Relaxed structures from a DFT study of Fe on In's site in InSb (F-43m)

They can include metastable forms and reference structures, such as a clean host or a free molecule. Learned potentials proposed many of the starting structures, and made any amorphous part.

A periodic cell (FeIn26Sb27, charge -2, net moment 3 μB), relaxed in HSE06 with forces of up to 0.12 eV/Å left:
54
Lattice="9.7811 0 -9.7811 0 9.7811 -9.7811 9.7811 9.7811 0" pbc="T T T"
In 12.985 12.988 -19.511
In 16.346 16.346 -19.486
Sb 11.262 11.287 -18.08
Sb 14.662 14.658 -17.951
Sb 18.041 18.056 -18.037
In 12.98 9.856 -16.363
In 9.832 12.99 -16.356
In 16.287 13.046 -16.288
In 13.051 16.283 -16.293
In 19.491 16.344 -16.344
In 16.342 19.51 -16.341
Sb 11.411 8.151 -14.703
Sb 8.142 11.421 -14.688
Sb 14.67 11.382 -14.673
Sb 11.394 14.658 -14.681
Sb 17.946 14.66 -14.665
Sb 14.671 17.939 -14.671
In 9.781 9.78 -13.064
In 13.056 13.046 -13.055
In 13.041 6.549 -13.035
In 16.362 9.86 -12.979
In 19.512 12.994 -12.986
In 6.533 13.054 -13.029
In 9.86 16.346 -12.996
In 16.293 16.285 -13.049
In 13.002 19.51 -12.999
Sb 11.421 4.88 -11.42
Sb 8.15 8.148 -11.413
Sb 14.704 8.154 -11.409
Sb 4.875 11.421 -11.419
Sb 11.412 11.409 -11.413
Sb 8.154 14.705 -11.409
Sb 14.679 14.659 -11.395
Sb 18.077 11.295 -11.265
Sb 11.306 18.056 -11.299
In 13 16.345 -9.85
In 9.782 6.499 -9.78
In 6.501 9.78 -9.781
In 13.063 9.781 -9.778
In 16.356 12.992 -9.829
In 9.782 13.058 -9.78
Fe 9.777 19.511 -9.784
Sb 4.861 8.153 -8.15
Sb 11.41 14.702 -8.151
Sb 8.141 4.88 -8.14
Sb 11.412 8.148 -8.149
Sb 8.149 11.409 -8.149
Sb 14.687 11.421 -8.142
In 3.253 3.272 -6.527
In 6.528 6.55 -6.52
In 9.783 9.781 -6.496
Sb 4.892 4.905 -4.889
Sb 8.154 8.154 -4.855
Sb 11.419 11.422 -4.872

A periodic cell (FeIn26Sb27, charge +1, net moment 4 μB), relaxed in HSE06:
54
Lattice="9.7811 0 -9.7811 0 9.7811 -9.7811 9.7811 9.7811 0" pbc="T T T"
In 13.008 13.021 -19.542
Sb 11.301 11.292 -18.043
Sb 17.979 17.984 -17.979
Sb 14.662 14.657 -17.938
In 9.768 6.549 -16.308
In 13.011 9.836 -16.331
In 9.804 13.021 -16.336
In 16.298 13.051 -16.298
Sb 11.419 8.153 -14.683
Sb 8.163 11.411 -14.668
Sb 14.67 11.403 -14.673
Sb 11.406 14.658 -14.68
Sb 17.935 14.659 -14.664
Sb 14.67 17.923 -14.672
In 9.763 3.244 -13.008
In 6.523 6.525 -13.037
In 13.046 6.542 -13.04
In 9.788 9.778 -13.039
In 16.33 9.837 -13.013
In 13.045 13.051 -13.044
In 9.802 16.328 -13.032
Sb 11.416 4.875 -11.414
Sb 8.154 8.141 -11.408
Sb 14.686 8.155 -11.416
Sb 4.895 11.41 -11.4
Sb 11.412 11.409 -11.413
Sb 8.158 14.682 -11.405
Sb 14.678 14.658 -11.406
Sb 11.366 17.985 -11.36
Sb 18.035 11.303 -11.306
In 6.552 3.244 -9.794
In 3.252 6.548 -9.788
In 9.781 6.512 -9.781
In 16.312 6.546 -9.765
In 6.523 9.779 -9.774
In 13.04 9.779 -9.787
In 9.782 13.048 -9.78
Fe 9.776 19.51 -9.784
Sb 11.406 8.141 -8.154
Sb 14.666 11.41 -8.161
Sb 11.406 14.679 -8.154
Sb 8.149 4.875 -8.145
Sb 4.88 8.154 -8.142
Sb 8.149 11.409 -8.148
In 6.53 0.038 -6.527
In 3.257 3.282 -6.522
In 6.523 6.542 -6.516
In 13.039 6.523 -6.524
In 9.775 9.779 -6.521
Sb 4.892 4.889 -4.888
Sb 8.146 8.154 -4.874
Sb 11.4 11.411 -4.894
In 3.252 0.038 -3.25
In 6.529 3.283 -3.253

A periodic cell (FeIn26Sb27, net moment 5 μB), relaxed in DD-RSH-CAM with forces of up to 0.12 eV/Å left:
54
Lattice="9.7811 0 -9.7811 0 9.7811 -9.7811 9.7811 9.7811 0" pbc="T T T"
In 13.006 13.014 -19.533
In 16.308 16.322 -19.525
Sb 11.33 11.333 -18.017
Sb 14.654 14.653 -17.943
Sb 17.943 17.96 -17.942
In 13.01 9.835 -16.334
In 9.813 13.013 -16.339
In 16.295 13.053 -16.296
In 19.527 16.323 -16.306
Sb 11.411 8.153 -14.686
Sb 8.152 11.416 -14.673
Sb 14.669 11.396 -14.674
Sb 11.4 14.654 -14.689
Sb 17.94 14.655 -14.656
Sb 14.67 17.932 -14.672
In 6.521 6.526 -13.04
In 13.042 6.542 -13.038
In 9.783 9.785 -13.047
In 16.33 9.837 -13.011
In 19.535 13.019 -13.006
In 13.047 13.053 -13.047
In 9.822 16.324 -13.032
Sb 11.417 4.879 -11.416
Sb 8.154 8.146 -11.408
Sb 14.687 8.154 -11.409
Sb 4.891 11.417 -11.411
Sb 11.413 11.411 -11.412
Sb 8.16 14.694 -11.403
Sb 14.686 14.655 -11.402
Sb 11.405 17.96 -11.395
Sb 18.003 11.348 -11.336
In 9.782 6.509 -9.78
In 6.516 9.785 -9.779
In 13.048 9.786 -9.78
In 16.334 13.02 -9.804
In 9.783 13.055 -9.778
In 13.039 16.322 -9.811
Fe 9.773 19.488 -9.788
Sb 11.407 8.146 -8.153
Sb 11.406 14.692 -8.154
Sb 8.147 4.879 -8.143
Sb 4.879 8.152 -8.148
Sb 8.15 11.411 -8.148
Sb 14.671 11.417 -8.149
In 6.527 0.008 -6.525
In 3.253 3.282 -6.525
In 6.526 6.542 -6.516
In 13.041 6.523 -6.521
In 9.782 9.786 -6.512
Sb 4.892 4.894 -4.888
Sb 8.154 8.154 -4.871
Sb 11.411 11.416 -4.887
In 3.257 0.008 -3.252
In 6.533 3.283 -3.25

A periodic cell (FeIn26Sb27, charge -1, net moment 4 μB), relaxed in DD-RSH-CAM with forces of up to 0.16 eV/Å left:
54
Lattice="9.7811 0 -9.7811 0 9.7811 -9.7811 9.7811 9.7811 0" pbc="T T T"
In 12.998 13.003 -19.536
In 16.304 16.317 -19.519
Sb 11.3 11.329 -18.036
Sb 17.958 17.982 -17.967
Sb 14.651 14.653 -17.939
In 13.001 9.842 -16.342
In 9.8 13.011 -16.335
In 16.295 13.046 -16.296
In 13.043 16.292 -16.296
In 19.529 16.324 -16.313
In 16.312 19.547 -16.312
Sb 11.416 8.159 -14.689
Sb 8.145 11.419 -14.673
Sb 14.669 11.403 -14.674
Sb 11.4 14.658 -14.681
Sb 17.94 14.659 -14.664
Sb 14.672 17.929 -14.672
In 13.046 6.544 -13.04
In 9.782 9.781 -13.05
In 16.339 9.845 -13.003
In 13.048 13.047 -13.047
In 19.547 13.016 -13.01
In 9.823 16.326 -13.024
In 16.303 16.293 -13.044
In 13.037 19.549 -13.028
Sb 11.421 4.892 -11.418
Sb 8.152 8.149 -11.411
Sb 14.69 8.161 -11.413
Sb 4.889 11.423 -11.414
Sb 11.411 11.412 -11.41
Sb 8.154 14.697 -11.405
Sb 14.688 14.656 -11.405
Sb 11.393 17.985 -11.369
Sb 18.032 11.343 -11.315
In 9.782 6.508 -9.779
In 6.512 9.78 -9.781
In 13.051 9.781 -9.777
In 16.341 13.01 -9.803
In 9.781 13.052 -9.78
In 13.042 16.318 -9.815
Fe 9.771 19.476 -9.789
Sb 8.151 11.411 -8.151
Sb 11.41 14.694 -8.154
Sb 8.142 4.892 -8.141
Sb 11.41 8.149 -8.15
Sb 4.875 8.16 -8.144
Sb 14.674 11.422 -8.146
In 3.255 3.277 -6.525
In 6.523 6.544 -6.514
In 9.781 9.78 -6.509
Sb 4.891 4.902 -4.889
Sb 8.149 8.16 -4.868
Sb 11.418 11.418 -4.888
In 6.531 3.278 -3.252

A periodic cell (FeIn26Sb27, charge +1), relaxed in DD-RSH-CAM:
54
Lattice="9.7811 0 -9.7811 0 9.7811 -9.7811 9.7811 9.7811 0" pbc="T T T"
In 12.979 12.991 -19.538
In 16.322 16.347 -19.51
Sb 11.269 11.283 -18.042
Sb 14.645 14.635 -17.962
Sb 17.973 18.006 -17.949
In 13 9.848 -16.339
In 9.811 13.011 -16.341
In 16.294 13.062 -16.306
In 19.514 16.346 -16.307
Sb 11.41 8.146 -14.675
Sb 8.14 11.418 -14.659
Sb 14.669 11.398 -14.673
Sb 11.406 14.64 -14.689
Sb 17.935 14.645 -14.656
Sb 14.67 17.919 -14.673
In 6.517 6.522 -13.035
In 13.046 6.549 -13.038
In 9.776 9.794 -13.046
In 16.342 9.852 -13.004
In 19.534 13.017 -13.004
In 13.05 13.061 -13.035
In 9.836 16.343 -13.032
Sb 11.416 4.872 -11.42
Sb 8.151 8.133 -11.409
Sb 14.69 8.15 -11.409
Sb 4.899 11.41 -11.414
Sb 11.408 11.401 -11.407
Sb 14.695 14.638 -11.381
Sb 8.169 14.705 -11.398
Sb 11.374 18.005 -11.391
Sb 18.068 11.293 -11.305
In 9.78 6.514 -9.781
In 6.518 9.789 -9.781
In 13.044 9.79 -9.778
In 16.361 12.996 -9.802
In 9.783 13.068 -9.779
In 13.023 16.349 -9.825
Fe 9.776 19.447 -9.788
Sb 11.409 8.133 -8.153
Sb 8.154 11.401 -8.153
Sb 11.396 14.704 -8.16
Sb 8.146 4.872 -8.14
Sb 4.877 8.147 -8.148
Sb 14.664 11.409 -8.146
In 6.518 0.018 -6.516
In 3.248 3.305 -6.539
In 6.524 6.549 -6.517
In 13.043 6.519 -6.526
In 9.787 9.795 -6.513
Sb 4.892 4.885 -4.888
Sb 8.156 8.148 -4.88
Sb 11.422 11.418 -4.901
In 3.265 0.018 -3.263
In 6.538 3.306 -3.237

A periodic cell (FeIn26Sb27, charge -3, net moment 2 μB), relaxed in DD-RSH-CAM:
54
Lattice="9.7811 0 -9.7811 0 9.7811 -9.7811 9.7811 9.7811 0" pbc="T T T"
In 13.024 13.035 -19.511
In 16.336 16.312 -19.524
Sb 11.345 11.369 -17.997
Sb 18.018 17.985 -18.009
Sb 14.676 14.685 -17.922
In 13.012 9.817 -16.33
In 9.832 13.036 -16.319
In 16.297 13.03 -16.291
In 13.057 16.31 -16.284
In 16.359 19.524 -16.343
Sb 11.406 8.148 -14.701
Sb 8.159 11.423 -14.691
Sb 14.667 11.404 -14.675
Sb 11.42 14.685 -14.664
Sb 17.931 14.683 -14.682
Sb 14.675 17.982 -14.667
In 9.784 9.773 -13.056
In 16.291 16.3 -13.055
In 13.041 6.539 -13.044
In 16.327 9.826 -13.016
In 6.522 13.022 -13.04
In 13.052 13.031 -13.045
In 19.523 13.038 -13.03
In 9.816 16.312 -13.004
In 12.997 19.523 -12.984
Sb 11.42 4.886 -11.415
Sb 14.702 8.15 -11.406
Sb 8.14 8.157 -11.42
Sb 4.87 11.422 -11.404
Sb 11.409 11.413 -11.418
Sb 17.99 11.383 -11.353
Sb 8.149 14.673 -11.41
Sb 14.664 14.684 -11.413
Sb 11.333 17.985 -11.322
In 9.772 6.515 -9.79
In 6.504 9.773 -9.778
In 13.045 9.775 -9.791
Fe 19.55 9.788 -9.791
In 9.784 13.035 -9.777
In 16.313 13.038 -9.821
In 13.007 16.304 -9.805
Sb 4.861 8.147 -8.154
Sb 8.142 11.412 -8.152
Sb 14.696 11.403 -8.155
Sb 8.146 4.886 -8.142
Sb 11.413 8.15 -8.149
Sb 11.425 14.653 -8.14
In 9.76 16.303 -6.558
In 6.518 6.539 -6.519
In 9.77 9.775 -6.517
In 13.053 13.007 -6.51
Sb 4.894 4.888 -4.886
Sb 8.157 8.15 -4.859
Sb 11.407 11.404 -4.866

A periodic cell (FeIn26Sb27, charge +1, net moment 4 μB), relaxed in DD-RSH-CAM:
54
Lattice="9.7811 0 -9.7811 0 9.7811 -9.7811 9.7811 9.7811 0" pbc="T T T"
In 13.005 13.021 -19.528
In 16.309 16.328 -19.525
Sb 11.326 11.324 -18.019
Sb 14.656 14.65 -17.94
Sb 17.951 17.955 -17.95
In 13.009 9.841 -16.334
In 9.818 13.021 -16.339
In 16.294 13.058 -16.295
In 19.528 16.329 -16.306
Sb 11.415 8.145 -14.686
Sb 8.155 11.412 -14.674
Sb 14.669 11.389 -14.674
Sb 11.403 14.65 -14.686
Sb 17.937 14.653 -14.659
Sb 14.67 17.931 -14.672
In 6.519 6.534 -13.041
In 13.044 6.547 -13.038
In 9.785 9.79 -13.049
In 16.331 9.844 -13.011
In 19.529 13.028 -13.007
In 13.048 13.058 -13.048
In 9.822 16.329 -13.032
Sb 11.419 4.871 -11.417
Sb 8.154 8.141 -11.407
Sb 14.689 8.146 -11.411
Sb 4.889 11.412 -11.408
Sb 11.412 11.405 -11.412
Sb 8.156 14.686 -11.406
Sb 14.683 14.652 -11.405
Sb 11.397 17.955 -11.387
Sb 18.007 11.34 -11.333
In 9.781 6.512 -9.78
In 6.514 9.79 -9.777
In 13.05 9.791 -9.782
In 16.334 13.028 -9.81
In 9.783 13.062 -9.779
In 13.038 16.328 -9.811
Fe 9.773 19.495 -9.789
Sb 11.407 8.141 -8.154
Sb 14.674 11.412 -8.152
Sb 11.409 14.684 -8.151
Sb 8.145 4.871 -8.142
Sb 4.878 8.145 -8.146
Sb 8.15 11.406 -8.148
In 6.532 0.014 -6.53
In 3.254 3.285 -6.524
In 6.525 6.547 -6.516
In 13.043 6.532 -6.52
In 9.78 9.791 -6.511
Sb 4.892 4.887 -4.888
Sb 8.151 8.147 -4.87
Sb 11.408 11.412 -4.885
In 6.532 3.286 -3.251
In 3.251 0.014 -3.247
